DFT results

[r2SCAN] orthorhombic perovskite NaMgH3: volume per atom = 11.0 A^3/atom [lab value: volume 11.38 Å³/atom (diffraction)]
[HSE06] KAgPdF6 (space group P312): theoretical bandgap energy = 2.80 eV
[r2SCAN] tetragonal MgRhPdH5 (space group P4mm): volume per atom = 9.3 A^3/atom
[r2SCAN] monoclinic NiVO(PO4) (space group C2/c): volume per atom = 10.8 A^3/atom
[r2SCAN] rhombohedral CH3NH3GeCl3: ρ = 1.92 g/cc, energy relative to competing phases = 29 meV/atom, energy of cohesion = 3.43 eV per atom
[r²SCAN+rVV10] talc-1A (Mg3Si4O10(OH)2): volume per atom = 10.6 A^3/atom [lab value: volume 10.12 Å³/atom (diffraction)]
[PBE] Ag2NiO2 (space group C2/m): ρ = 8.16 g/cc, energy relative to competing phases = 47 meV/atom, energy of cohesion = 3.63 eV per atom, total DOS at the Fermi energy = 0.40 per eV per atom
[PBE] perovskite GdCoO3: ρ = 8.17 g/cc, energy relative to competing phases = 25 meV/atom, energy of cohesion = 5.84 eV per atom [lab value: density 8.397 g/cm³ (perovskite, from unit-cell volume)]